Simulation summary

BiSbS<sub>3</sub>, sheet, +1.6% in-plane biaxial strain by GGA-PBEsol → calculated band-gap energy 1.08 eV
Ge<sub>2</sub>SbAuTe<sub>5</sub> (space group P3m1) by r2SCAN+rVV10 → calculated band-gap energy 0.00 eV
beta-Si3N4 (space group P63/m) by GGA-PBEsol → calculated band-gap energy 4.00 eV [expt.: Si3N4 (amorphous): band gap = 5.0 eV (298 K)]
NaMgP (space group P6<sub>3</sub>mc), +2.25% (0001) biaxial strain by PBE+D3(BJ) → calculated band-gap energy 0.98 eV
Sn2Si3Ge5 (space group Imm2), +1.5% uniaxial strain along [010] by PBE0@PBE → calculated band-gap energy 1.26 eV
W<sub>2</sub>ZnAl (space group P4/mmm) by SCAN → calculated band-gap energy 0.00 eV
SnPbGe<sub>2</sub> (space group Pmm2) by revPBE → calculated band-gap energy 0.00 eV
GaAlO<sub>3</sub> (space group R3m), +0.8% (11-20) biaxial strain by HSE06@PBE → calculated band-gap energy 4.63 eV [expt.: GaAlO3 (alloy, R-3c): band gap = 6.45 eV (film, XPS energy-loss onset)]